AgSeO3 (space group P2_1/m), +3% biaxial strain in the (001) plane by HSE06 => calculated lowest direct band-gap energy E_dir 2.367 eV, total energy per atom referenced to zero strain 8.027 meV per atom, direction-averaged in-plane stress σip (positive for tension) 3.148 GPa
NaLi2O9 (space group Imm2) by SevenNet-0 (machine-learned potential) (remark: doubtful: it relaxed to a cell whose proportions differ from the given one's by over 8%) => ΔHf -0.65 eV/atom
Ti6N (space group P-31m), +0.5% biaxial strain in the (0001) plane by PET-OMat-S (machine-learned potential) => average volume per atom 15.6 Å3/atom
YPdSi2 (space group R-3m), on the lattice of YPdGe2 by PBEsol => basal-plane ρλ 14.41 10⁻¹⁶ Ω m², ρλ along the c-axis 16.26 10⁻¹⁶ Ω m²
In2AlP3 (space group Imm2) by PBEsol => minimum optical phonon frequency ω_min at the Γ point (imaginary modes negative) 66.95 cm^-1, direction-averaged lattice contribution to the thermal conductivity at 300 K 30.25 W m-1 K-1, Tr(κL)/3 at 300 K with zero isotopic mass variance 30.37 W m-1 K-1
Mg4Mn4Si3Ge (space group I4mm), +1.5% uniaxial strain along [110] by r2SCAN (remark: not the ground state; doubtful: the cells may be in different spin or electronic states, so their differences needn't come from the stated change) => minimum optical phonon frequency ω_min at the Γ point (imaginary modes negative) 125.2 cm^-1
BaCaZn2Si2 (space group P-3m1), on the lattice of BaCaZn2Ge2 by LAK => density of states within about 0.2 eV of the Fermi energy 0.129 states/eV per atom
Mg6Ag2Pd (space group P-3m1) by MACE-MPA-0 (machine-learned potential) => average volume per atom 19.2 Å3/atom
AgCuAl2O4 (space group P-6m2), -3.6% biaxial strain in the (0001) plane, other dimensions held by r2SCAN => total energy per atom referenced to zero strain 37.66 meV per atom, direction-averaged in-plane stress σip (positive for tension) -17.45 GPa
Ga3AlSbP2N (space group Pmm2) by MACE-MPA-0 (machine-learned potential) => G_VRH 36.97 GPa, modulus of elasticity (Hill average) 95.43 GPa, max. Γ phonon freq. (computed cell) 453.5 cm^-1, alloy formation enthalpy from the Pmm2 parent compounds Ga3AlSb3N and Ga3AlP3N 21.61 meV per atom, polycrystalline Poisson's ratio ν (Hill average) 0.291, Vickers hardness predicted by an empirical model 5.583 GPa
ordered Cd0.75Zn0.25Se (space group P-4m2) by r2SCAN => minimum optical phonon frequency ω_min at the Γ point (imaginary modes negative) 37.69 cm^-1, direction-averaged lattice contribution to the thermal conductivity at 300 K 5.426 W m-1 K-1, lattice thermal conductivity perpendicular to the c axis at 300 K 5.666 W m-1 K-1, lattice thermal conductivity parallel to c (300 K) 4.948 W m-1 K-1, Tr(κL)/3 at 300 K with zero isotopic mass variance 5.533 W m-1 K-1
LaNdRh4Pt6 (space group Immm) by PET-OMat-S (machine-learned potential) => G_VRH 80.14 GPa, modulus of elasticity (Hill average) 208.6 GPa, max. Γ phonon freq. (computed cell) 242.2 cm^-1, alloy formation enthalpy from the Cmmm parent compounds LaRh2Pt3 and NdRh2Pt3 0.432 meV per atom, polycrystalline Poisson's ratio ν (Hill average) 0.301, longitudinal wave velocity of the polycrystalline aggregate 4.471 km s⁻¹
K3RbBeAs2 (space group R3m) by r2SCAN+D3(BJ)-ATM => ε(0) 7.6
monoclinic NO2 (space group P21/c), at 4 GPa by optB88-vdW => calculated lowest direct band-gap energy E_dir 2.484 eV
columbite-type SnO2, +0.8% biaxial strain in the (001) plane by HSE12 => calculated lowest direct band-gap energy E_dir 3.571 eV; vs observed: SnO2 (Pbcn): band gap 3.74 eV (film, optical transmission)
TlRbHgTe (space group F-43m) by WC => minimum optical phonon frequency ω_min at the Γ point (imaginary modes negative) 36.08 cm^-1, onset of the high-absorption region (α ≥ 10/μm) 1.457 eV, 589 nm reflectivity 46.37 %, refractive index at 589 nm 4.047, absorption index k at 589 nm 2.171, refractive index at 193 nm 0.881
LaFeF6 (space group Fm-3m), +1.6% biaxial strain in the (110) plane by PET-OMat-S (machine-learned potential) => average volume per atom 20.1 Å3/atom
ordered Mg0.5Zn0.5Se (space group R3m) by r2SCAN+rVV10 => directional harmonic mean hole mass ⟨1/mh*⟩⁻¹ 0.372 m0
LaPdHgGa2 (space group I-4m2) by LDA => calculated bandgap energy 0.00 eV
BiSbSSe2 (space group Cm) by SevenNet-0+D3(BJ) (machine-learned potential) => bulk modulus K 41 GPa
W5MoSi2 (space group P-4m2), on the lattice of V5MoSi2 by r2SCAN => ρ(300 K) 8.4 μΩ-cm
ScYPtGa (space group Amm2) by r2SCAN+SOC => density of states within about 0.2 eV of the Fermi energy 0.669 states/eV per atom, ⟨vF⟩ 3.348 10⁵ m/s
ordered Mg0.25Cd0.25Hg0.5Se (space group P3m1) by PBEsol => average volume per atom 28.0 Å3/atom
ZrSn2S3Se3 (space group P3m1), +1.5% uniaxial strain along [11-20] by rVV10 => average volume per atom 25.2 Å3/atom